First-principles data

orthorhombic Fe2Zn2OTe3 in C222, No. 21 by DFT-PBEsol -> bulk modulus 57 GPa
tetragonal GaAl2P2Sb in I-4m2, No. 119, at 3 GPa by DFT-PBEsol (remark: without LO-TO splitting) -> highest zone-center phonon frequency 431 cm-1
HfVPd2Si4 in P4/mmm by N12 -> density of states within about 0.2 eV of the Fermi level 0.550 states/eV per atom, shear modulus (Hill average) 26.17 GPa, Young's modulus (Hill average) 75.06 GPa, elastic constant C11 212.9 GPa, elastic constant C12 176.6 GPa, elastic constant C13 175.6 GPa
Mo2C in P-3m1 by DFT-PBEsol -> phonon-limited resistivity at 300 K 11.0 μΩ cm; vs experiment: Mo2C (phase not stated): resistivity = 71 μΩ cm
trigonal Ca2SnSe3 in P-3m1, No. 164 by OFR2 -> hole mass (harmonic mean over directions) 0.367 m_e
monoclinic MgPb2I6 in C2/m, No. 12, +3% uniaxial strain along [010] by HSE06+D3(BJ) -> computed band gap 3.10 eV
tetragonal ScPd2Cu in I4/mmm, No. 139 by DFT-HSE06 -> computed band gap 0.00 eV
tetragonal NaAlSnTe4 in I-4, No. 82 by DFT (LDA) -> volume 34.3 Å³/atom
monoclinic Pb3O4 (lead tetroxide) in P21/c, No. 14 by RS-DDH -> computed band gap 3.28 eV; vs experiment: Pb3O4 (P42/mbc): band gap = 2.1 eV (n-type)
ScCu2InO4 in P-3m1 by DFT-HSE06 -> computed smallest direct gap 3.100 eV
orthorhombic Lu3GaInN5 in Imm2, No. 44 by DFT-PBEsol -> computed smallest direct gap 0.635 eV
tetragonal YVO4 (yttrium vanadate) in I41/amd, No. 141, -4.5% biaxial strain in the (001) plane by DFT-PBEsol (remark: without LO-TO splitting) -> highest zone-center phonon frequency 964 cm-1; vs experiment: unstrained YVO4 (I41/amd): highest zone-centre phonon = 891 cm⁻¹ (powder, FT-Raman)
Nb3MoS5Se3 in P3m1 by optB86b-vdW -> density of states within about 0.4 eV of the Fermi level 0.564 states/eV per atom
V3S2 in I4/mmm, at 3 GPa by r2SCAN+D3(BJ) -> change in volume -4.033 %
hexagonal ReB2 (rhenium diboride) in P63/mmc, No. 194 by DFT-PBEsol -> volume 8.8 Å³/atom
ZrNbTi2N4 in Pmm2 by DFT-r2SCAN -> electron-phonon coupling constant λ 0.605, electrons' mean free path at 300 K 3.890 nm
orthorhombic LaGaO3 in Pnma, +3.6% shear strain between [100] and [010] by PET-MAD-S 1.6 (machine-learned potential) (remark: doubtful) -> energy relative to the unstrained cell 3.721 meV/atom, shear stress 2.512 GPa
trigonal Hg4SSeTe2 in P3m1, No. 156 by rSCAN (remark: doubtful: it includes the strain energy of another functional's geometry) -> formation energy -0.23 eV/atom
tetragonal Zn2PBr in I-42d, No. 122, -0.5% uniaxial strain along [001] by DFT-r2SCAN -> volume 23.4 Å³/atom
rhombohedral ScSbNi2O6 in R3, No. 146, -0.5% biaxial strain in the (11-20) plane by DFT-PBEsol (remark: not the ground state) -> volume 10.7 Å³/atom
tetragonal Mg3Cu2In in P4/mmm, No. 123 by DFT-PBEsol -> bulk modulus 60 GPa
rhombohedral Zr2Ti3Al in R-3m, No. 166 by SevenNet-0 (machine-learned potential) -> lowest optical phonon at the zone centre (negative if imaginary) 57.36 cm⁻¹
rock-salt lead(II) telluride, +2.4% uniaxial strain along [111] by SG4 -> volume 33.4 Å³/atom; vs experiment: unstrained PbTe (Fm-3m): volume = 33.36 Å³/atom (120 K, diffraction)
cubic MgCu2In in Fm-3m, No. 225 by PET-OMAD-S (machine-learned potential) -> formation energy -0.09 eV/atom